- ZrMo4VN6 (space group No. 146): r2SCAN meta-GGA resistivity from phonons at 300 K (in the basal plane) 38.33 μΩ cm, resistivity from phonons at 300 K (along c) 365.2 μΩ cm, electron-phonon coupling constant λ 0.731, electrons' mean free path at 300 K 2.500 nm
- LuTiSi (space group No. 129), fixed LuTiGe cell: DFT (PBEsol) resistivity from phonons at 300 K (in the basal plane) 39.45 μΩ cm, resistivity from phonons at 300 K (along c) 105.8 μΩ cm, electron-phonon coupling constant λ 0.316, electrons' mean free path at 300 K 3.986 nm
- PdNiCu4 (space group No. 123): r2SCAN meta-GGA resistivity from phonons at 300 K (in the basal plane) 2.660 μΩ cm, resistivity from phonons at 300 K (along c) 2.766 μΩ cm, electrons' mean free path at 300 K 34.18 nm
- 9R copper: r2SCAN meta-GGA resistivity from phonons at 300 K (in the basal plane) 1.990 μΩ cm, resistivity from phonons at 300 K (along c) 1.870 μΩ cm, electron-phonon coupling constant λ 0.136, electrons' mean free path at 300 K 37.15 nm [measured: Cu (Fm-3m): resistivity = 1.678 μΩ cm (polycrystal, 293 K, handbook value), electron–phonon coupling constant = 0.08 (femtosecond pump-probe reflectivity); Cu (fcc, Fm-3m): resistivity = 1.7 μΩ cm (298 K)]
- Mg2Y2Au2AgZn (space group No. 115): r2SCAN meta-GGA resistivity from phonons at 300 K (in the basal plane) 28.40 μΩ cm, resistivity from phonons at 300 K (along c) 28.55 μΩ cm, electron-phonon coupling constant λ 0.648, electrons' mean free path at 300 K 4.633 nm
- Ta2CoAl3 (space group No. 166), under an applied pressure of 2.5 GPa: r2SCAN meta-GGA resistivity from phonons at 300 K (in the basal plane) 41.80 μΩ cm, resistivity from phonons at 300 K (along c) 31.76 μΩ cm, electron-phonon coupling constant λ 0.377, electrons' mean free path at 300 K 3.943 nm
- RhPt3 (space group No. 123): DFT (PBEsol) resistivity from phonons at 300 K (in the basal plane) 9.375 μΩ cm, resistivity from phonons at 300 K (along c) 10.61 μΩ cm, electron-phonon coupling constant λ 0.516, electrons' mean free path at 300 K 4.516 nm
- HfCoGe2Si2 (space group No. 160): r2SCAN meta-GGA resistivity from phonons at 300 K (in the basal plane) 21.86 μΩ cm, resistivity from phonons at 300 K (along c) 15.02 μΩ cm, electron-phonon coupling constant λ 0.282, electrons' mean free path at 300 K 10.52 nm
- PtNi2Si (space group No. 140): r2SCAN meta-GGA resistivity from phonons at 300 K (in the basal plane) 14.35 μΩ cm, resistivity from phonons at 300 K (along c) 25.82 μΩ cm, electron-phonon coupling constant λ 0.091, electrons' mean free path at 300 K 16.90 nm
- MgZnSi (space group P-62m): r2SCAN meta-GGA resistivity from phonons at 300 K (in the basal plane) 20.71 μΩ cm, resistivity from phonons at 300 K (along c) 10.34 μΩ cm, electron-phonon coupling constant λ 0.534, electrons' mean free path at 300 K 8.966 nm
- YCu4Ga2 (space group No. 139): r2SCAN meta-GGA resistivity from phonons at 300 K (in the basal plane) 17.30 μΩ cm, resistivity from phonons at 300 K (along c) 17.54 μΩ cm, electron-phonon coupling constant λ 0.355, electrons' mean free path at 300 K 8.702 nm
- TaHfWMo (space group No. 99), fixed TaNbWMo cell: DFT (PBEsol) resistivity from phonons at 300 K (in the basal plane) 10.99 μΩ cm, resistivity from phonons at 300 K (along c) 11.16 μΩ cm, electron-phonon coupling constant λ 0.671, electrons' mean free path at 300 K 5.418 nm
- SrTaIr2Al (space group No. 119), fixed SrHfIr2Al cell: r2SCAN meta-GGA resistivity from phonons at 300 K (in the basal plane) 44.97 μΩ cm, resistivity from phonons at 300 K (along c) 57.40 μΩ cm, electron-phonon coupling constant λ 0.442, electrons' mean free path at 300 K 4.057 nm
- BaCaAuGa (space group No. 160): r2SCAN meta-GGA resistivity from phonons at 300 K (in the basal plane) 49.56 μΩ cm, resistivity from phonons at 300 K (along c) 102.6 μΩ cm, electron-phonon coupling constant λ 0.427, electrons' mean free path at 300 K 5.068 nm
- LuNiCuZn (space group No. 160): r2SCAN meta-GGA resistivity from phonons at 300 K (in the basal plane) 9.892 μΩ cm, resistivity from phonons at 300 K (along c) 24.08 μΩ cm, electron-phonon coupling constant λ 0.386, electrons' mean free path at 300 K 8.046 nm
- Zr2CS MAX phase (space group P63/mmc): DFT (PBEsol) resistivity from phonons at 300 K (in the basal plane) 11.22 μΩ cm, resistivity from phonons at 300 K (along c) 19.80 μΩ cm, electron-phonon coupling constant λ 0.139, electrons' mean free path at 300 K 23.00 nm [measured: resistivity = 176 μΩ cm (211 MAX phase, hexagonal, ceramic, 99.2% dense, 293.15 K, four-probe)]